We ran DFT-LDA on NbAl [R$\bar{3}$m] and found that its mean atomic volume is 16.6 A^3/atom.
We ran r2SCAN meta-GGA on NaNb$_{4}$O$_{5}$F [P4/mmm] (-2% (001) biaxial strain) and found that its mean atomic volume is 12.5 A^3/atom.
Experiment gives YZn (Pm-3m) a volume of 22.90 Å³/atom (diffraction). We ran r2SCAN meta-GGA on B2 YZn [Pm$\bar{3}$m] and found that its mean atomic volume is 22.6 A^3/atom.
We ran DFT (PBE) on GaYSb$_{2}$ [P3m1] and found that its mean atomic volume is 36.2 A^3/atom.
When HfWN2 [C2/m] is calculated with DFT (PBEsol), the mean atomic volume is 10.8 A^3/atom.
We ran SevenNet-l3i5 (machine-learned potential) on Ga$_{4}$PAsSb$_{2}$ [P1] (P1 ordered phase, 54% dissimilar pairs) and found that its mean atomic volume is 25.6 A^3/atom.
In the lab, Cu2HgGeS4 (I-42m) shows a volume of 19.84 Å³/atom (diffraction). When stannite-type Cu$_{2}$HgGeS$_{4}$ is calculated with DFT (PBEsol), the mean atomic volume is 19.5 A^3/atom.
When WReS$_{2}$Se$_{2}$ [P$\bar{6}$m2] (+0.8% (11$\bar{2}$0) biaxial strain) is calculated with PBE+D3(BJ), the mean atomic volume is 18.4 A^3/atom.
We ran DFT-LDA on Al$_{4}$SnSiO$_{10}$ [Amm2] and found that its mean atomic volume is 9.9 A^3/atom.
When AgPd$_{2}$Sb [R$\bar{3}$m] (under 4.5 GPa) is calculated with PET-OMat-S (machine-learned potential), the mean atomic volume is 17.2 A^3/atom.
When CaSn$_{2}$ZnSe$_{4}$ [P4mm] (under 2 GPa) is calculated with rev-vdW-DF2, the mean atomic volume is 24.5 A^3/atom.
We ran PBE+D3(BJ) on CdSnO3 [Cm] and found that its mean atomic volume is 13.1 A^3/atom.
When Li$_{2}$Mg [Cmcm] is calculated with r2SCAN meta-GGA, the mean atomic volume is 20.7 A^3/atom.
When B2 CoAl is calculated with DFT (PBEsol), the mean atomic volume is 11.2 A^3/atom.
In experiments on BaGa2Si2O8 (C2/c), the volume is 14.71 Å³/atom (diffraction). When BaGa$_{2}$Si$_{2}$O$_{8}$ [P$\bar{3}$] is calculated with SevenNet-l3i5 (machine-learned potential), the mean atomic volume is 15.7 A^3/atom.
In experiments on WS2 (R3m) at ambient pressure, the volume is 17.74 Å³/atom (diffraction). We ran GFN1-xTB (tight binding) on 3R-WS$_{2}$ [R3m] (under 0.5 GPa) (remark: doubtful: it relaxed to a cell whose proportions differ from the given one's by over 8%) and found that its mean atomic volume is 16.8 A^3/atom.
We ran revPBE on B2 RhAl and found that its mean atomic volume is 13.7 A^3/atom.
When TbCuIn [P$\bar{6}$2m] (-2.25% (0001) biaxial strain) is calculated with DFT (PBEsol), the mean atomic volume is 20.2 A^3/atom.
When SnSi$_{3}$CGe$_{3}$ [Cm] (-0.75% (001) biaxial strain) is calculated with DFT (PBE), the mean atomic volume is 19.7 A^3/atom.
When WHfSe$_{2}$Te$_{2}$ [P$\bar{6}$m2] is calculated with PBE+D3(BJ), the mean atomic volume is 22.8 A^3/atom.
We ran PET-OMat-S (machine-learned potential) on KTiSe$_{2}$ [R3m] (-4.5% (0001) biaxial strain) and found that its mean atomic volume is 23.0 A^3/atom.
When ordered Hg$_{0.5}$Zn$_{0.5}$S [P3m1] (P3m1 ordered phase, 38% dissimilar pairs) is calculated with PET-OMat-S (machine-learned potential), the mean atomic volume is 23.4 A^3/atom.
We ran PET-OMat-S (machine-learned potential) on FeCo$_{2}$Ni [P4/mmm] and found that its mean atomic volume is 11.0 A^3/atom.
When Ge$_{2}$SbGaTe$_{5}$ [P3m1] (+1.6% (0001) biaxial strain) is calculated with rev-vdW-DF2, the mean atomic volume is 28.8 A^3/atom.